{"formula": "PbSb2O6-type calcium metaantimonate", "xc": "DFT-PBEsol", "average volume per atom [Å^3/atom]": 13.4, "experiment": "volume 13.27 Å³/atom (294 K, diffraction)"}
{"formula": "Cd2BVO6", "sg": "R3, rhombohedral", "xc": "PET-OMat-S (machine-learned potential)", "average volume per atom [Å^3/atom]": 11.8}
{"formula": "In3AlAs4", "sg": "P1", "case": "Cm order with 42% unlike pairs", "xc": "DFT-PBE", "average volume per atom [Å^3/atom]": 28.0}
{"formula": "wurtzite CuCl", "sg": "P63mc", "case": "-3% biaxial strain in the (0001) plane", "xc": "DFT-PBEsol", "average volume per atom [Å^3/atom]": 18.1, "experiment": "unstrained CuCl (P63mc): volume 21.25 Å³/atom (diffraction)"}
{"formula": "IrPd2NiSi4", "sg": "Pm, monoclinic", "xc": "DFT-PBEsol", "average volume per atom [Å^3/atom]": 13.8}
{"formula": "CdHgZn3S5", "sg": "R3m, rhombohedral", "case": "-0.8% biaxial strain in the (0001) plane", "xc": "Stillinger-Weber (force field)", "average volume per atom [Å^3/atom]": 21.6}
{"formula": "TaMoN2", "sg": "P6_3/mmc, hexagonal", "case": "-0.75% biaxial strain in the (10-10) plane", "xc": "DFT-PBE", "average volume per atom [Å^3/atom]": 10.4}
{"formula": "LiMg14SbO16", "sg": "P4/mmm, tetragonal", "case": "-0.75% biaxial strain in the (110) plane", "xc": "DFT-PBEsol", "average volume per atom [Å^3/atom]": 9.7}